First-principles data

According to r²SCAN, B1 VC has an enthalpy of formation of -0.54 eV per atom. In experiments on it, the formation enthalpy is -100 kJ/mol (NaCl-type).
At the r2SCAN+D4 level, GeSeS (P2₁/c, #14) shows an enthalpy of formation of -0.35 eV per atom.
According to r2SCAN+rVV10, YPdZn (Pnma, #62) has an enthalpy of formation of -0.76 eV per atom.
At the r2SCANh level, Y8HfTi3Sn4O28 (P2/m) shows an enthalpy of formation of -3.29 eV per atom.
At the r²SCAN level, NaBaNdWO₆ (F-43m, #216) shows an enthalpy of formation of -2.84 eV per atom.
According to r2SCAN+rVV10, Ca₂Fe₇O₁₁ (C2/m, #12) has an enthalpy of formation of -1.97 eV per atom.
According to PBE0, CaZnF₄ (I4₁/a, #88) has an enthalpy of formation of -3.29 eV per atom.
At the PBEsol level, Ti3GaC (Pm-3m) shows an enthalpy of formation of -0.68 eV per atom.
According to r²SCAN, CaYCuAs₂ (P6₃mc, #186) has an enthalpy of formation of -1.27 eV per atom.
At the r2SCAN+rVV10 level, Sr₄Bi₂O (I4mm, #107) shows an enthalpy of formation of -1.74 eV per atom.
At the r²SCAN level, CdGaON (Pca2₁, #29) shows an enthalpy of formation of -0.92 eV per atom.
At the SCAN level, YSc3O6 (Ia-3) shows an enthalpy of formation of -3.87 eV per atom.
At the revTPSS level, NiGe2 (Cmce) shows an enthalpy of formation of -0.24 eV per atom.
At the r²SCAN level, CaY₂O₄ (Fd-3m, #227) shows an enthalpy of formation of -3.63 eV per atom.
According to LDA, rock-salt LaSb (Fm-3m, #225) has an enthalpy of formation of -1.26 eV per atom. In experiments on it, the formation enthalpy is -261.1 kJ/mol, or -1.353 eV/atom (300 K, direct-reaction isoperibol calorimetry).
According to r²SCAN, Na2CuAl2 (R-3m) has an enthalpy of formation of -0.01 eV per atom.
According to r²SCAN, Sc₂BiTe (P6₃/mmc, #194) has an enthalpy of formation of -1.10 eV per atom.
At the r²SCAN level, ZrNb₂SiC (Cmcm, #63) shows an enthalpy of formation of -0.76 eV per atom.
At the r²SCAN level, Mn₃FeRh₂As₃ (Amm2, #38) shows an enthalpy of formation of -0.42 eV per atom.
At the r2SCAN+rVV10 level, Ti₈Sn (Cmcm, #63) shows an enthalpy of formation of -0.14 eV per atom.
At the r²SCAN level, V₂IrC (P6₃/mmc, #194) shows an enthalpy of formation of -0.62 eV per atom.
At the r²SCAN level, PtAu2 (I4/mmm) shows an enthalpy of formation of 0.03 eV per atom.
At the r2SCAN+rVV10 level, Ba₂Ca(BO₃)₂ (C2/m, #12) shows an enthalpy of formation of -3.16 eV per atom.
According to r2SCAN+rVV10, ScTe₃ (Cmcm, #63) has an enthalpy of formation of -0.81 eV per atom.
According to r²SCAN, Ta₃Ir₄Al (P4/mmm, #123) has an enthalpy of formation of -0.77 eV per atom.
At the r²SCAN level, CaNiIn₂ (Cmcm, #63) shows an enthalpy of formation of -0.44 eV per atom.
According to HSE06, Nd2Hf2O7 (Fd-3m) has an enthalpy of formation of -3.63 eV per atom.
According to r²SCAN, Sc₄Ir₃Zn (I4/mmm, #139) has an enthalpy of formation of -0.95 eV per atom.
According to r²SCAN, HfPtZn2 (Fm-3m) has an enthalpy of formation of -0.51 eV per atom.
At the r²SCAN level, BaThO₃ (Pnma, #62) shows an enthalpy of formation of -3.63 eV per atom.
According to r2SCAN+rVV10, Ag₃InGa₂Se₆ (I-4, #82) has an enthalpy of formation of -0.51 eV per atom.
According to r2SCAN+rVV10, LiYb₂Cl₅ (C2/c, #15) has an enthalpy of formation of -2.55 eV per atom.